Computed values

At the HSE06 level, Ge1 O1 Pb3 (Pm-3m, no. 221) (remark: doubtful) shows an electronic density of states near the Fermi level (within about 0.2 eV) of 0.177 states/eV per atom.
According to OFR2, Co2 Pt1 W1 (I-4m2, no. 119) (FM spin arrangement) has a magnetic moment of 0.4 μB per atom.
At the PBEsol level, Ag1 Co6 Ni1 (P4/mmm, no. 123) shows an electronic density of states near the Fermi level (within about 0.2 eV) of 1.169 states/eV per atom, a spin polarisation in the vicinity of the Fermi level of -74.10 % and a maximum local spin moment of 1.719 μ_B.
According to r²SCAN+D3(BJ), InSe (P63mc) has a C33 of 32.06 GPa, a C44 of 8.90 GPa and a Poisson's ratio (Hill) of 0.265.
As measured, SnSe (Fm-3m) has a volume of 27.27 Å³/atom (diffraction). At the r2SCAN level, SnSe (F-43m) shows a volume of 38 Å^3/atom.
In experiments on SiSe2 (phase not stated), the band gap is 2.4 eV. At the r2SCAN level, silicon diselenide (P2_1/c, no. 14) shows a calculated VBM–CBM gap of 2.5 eV.
At the r2SCAN level, orthorhombic perovskite lanthanum indate shows a longest La–neighbour distance in the first coordination sphere of 2.962 Å.
At the AM05 level, Ba1 Bi1 Cu1 S3 (P2_1/m, no. 11) shows a calculated VBM–CBM gap of 0.9 eV.
In the lab, unstrained Al4SiC4 (hexagonal wurtzite-type Al4SiC4, P63mc) shows a band gap of 2.5 eV (phase modulated spectroscopic ellipsometry). At the HSE06 level, α-Al4SiC4 ((0001) in-plane biaxial strain of -3%, no out-of-plane cell relaxation) shows a calculated VBM–CBM gap of 1.9 eV.
According to HSE06+D3, Ga5 In3 S3 Se5 (P3m1, no. 156) (under 0.5 GPa pressure) has a volume change of -2.027 %.
At the SevenNet-0 (machine-learned potential) level, wolframite-type magnesium tungstate (under biaxial strain of +1% in the (001) plane) shows a strain energy of 1.432 meV atom⁻¹ and an average in-plane stress (tensile positive) of 1.975 GPa.
At the GFN1-xTB (tight binding) level, Ga3 P4 Sb1 (P3m1, no. 156) shows a lowest zone-center optical phonon frequency (negative if imaginary) of -31.58 cm-1.